First-principles data

[r2SCAN] La5Si3 (I4/mcm): cell length a = 8.029 Å, cell length c = 14.059 Å [expt.: a = 7.976, c = 14.107 Å (diffraction)]
[r2SCAN+D3] lithium trihydrogen selenite (Pc): cell length a = 5.400 Å, unit cell dimension b = 7.831 Å, cell length c = 7.069 Å, unit-cell angle β = 122.57 deg
[vdW-DF-cx] Heusler Co2MnSi: cell length a = 5.576 Å [expt.: a = 5.66 Å (L2_1)]
[revTPSS] ytterbium (Fm-3m): cell length a = 5.042 Å [expt.: a = 5.46 Å (fcc, 298 K)]
[LDA] iridium triantimonide (Im-3): cell length a = 9.219 Å [expt.: a = 9.253 Å (skutterudite, 298 K)]
[r2SCANh] monoclinic thallium gallium diselenide (C2/c): cell length a = 10.860 Å, unit cell dimension b = 10.810 Å, cell length c = 15.826 Å, unit-cell angle β = 99.94 deg [expt.: a = 10.772, b = 10.771, c = 15.636 Å (monoclinic layered, literature crystal structure, on the paper's own axes)]
[PBEsol] spinel ZnCr2Se4: cell length a = 10.391 Å [expt.: a = 10.44 Å (spinel)]
[r2SCANh] B6P (R-3m): cell length a = 5.971 Å, cell length c = 11.810 Å [expt.: a = 5.984, c = 11.85 Å (boron carbide type, 300 K, X-ray diffraction)]
[vdW-DF2] vuorelainenite (MnV2O4): cell length a = 8.637 Å [expt.: a = 8.522 Å (cubic spinel, 298 K)]
[revPBE+D3] monoclinic CuF2 (P21/c): cell length a = 3.426 Å, unit cell dimension b = 4.597 Å, cell length c = 5.373 Å, unit-cell angle β = 120.23 deg [expt.: a = 3.302, b = 4.56, c = 5.352 Å (295 K, powder X-ray diffraction, on the paper's own axes)]
[PBE+D3] Ba2ZnV2O8 (P21/c): cell length a = 7.919 Å, unit cell dimension b = 16.164 Å, cell length c = 6.182 Å, unit-cell angle β = 90.39 deg
[PBEsol] HfAu2 (I4/mmm): cell length a = 3.526 Å, cell length c = 8.668 Å [expt.: a = 3.527, c = 8.663 Å (MoSi2 type)]
[vdW-DF2] ZnBr2 (I41/acd): cell length a = 11.658 Å, cell length c = 22.680 Å [expt.: a = 11.434, c = 21.8 Å]
[optB88-vdW] dinickel boride (I4/mcm): cell length a = 4.967 Å, cell length c = 4.295 Å [expt.: a = 4.99, c = 4.245 Å (CuAl2 type (C16), X-ray diffraction)]
[LDA] wurtzite cadmium(II) sulfide: cell length a = 4.075 Å, cell length c = 6.636 Å [expt.: a = 4.135, c = 6.749 Å (wurtzite, 298 K)]
[B3LYP] chalcopyrite copper gallium disulfide: cell length a = 5.449 Å, cell length c = 10.691 Å [expt.: a = 5.35 Å (chalcopyrite, 300 K)]
[PBEsol] YNiSb (F-43m): cell length a = 6.270 Å [expt.: a = 6.312 Å (diffraction)]
[B3LYP] Cs2AgBiBr6 (Fm-3m): cell length a = 11.646 Å [expt.: a = 11.278 Å (cubic double perovskite, 300 K, neutron powder diffraction)]
[PBEsol] ScNi2 (Fd-3m): cell length a = 6.811 Å [expt.: a = 6.926 Å (C15 Cu2Mg type)]
[LDA] half-Heusler lithium zinc phosphide: cell length a = 5.599 Å [expt.: a = 5.751 Å (powder, X-ray diffraction)]
[HSEsol] LaCu2 (P6/mmm): cell length a = 4.309 Å, cell length c = 3.799 Å [expt.: a = 4.346, c = 3.82 Å (300 K, powder X-ray diffraction)]
[AM05] Cs2AgF4 (Cmce): cell length a = 14.274 Å, unit cell dimension b = 6.540 Å, cell length c = 6.539 Å
[revPBE] CsCl-type TlBr (Pm-3m): cell length a = 4.159 Å [expt.: a = 3.98 Å (CsCl type)]
[PBEsol] Rb3Nb2AsSe11 (Cc): cell length a = 14.914 Å, unit cell dimension b = 13.423 Å, cell length c = 9.894 Å, unit-cell angle β = 98.28 deg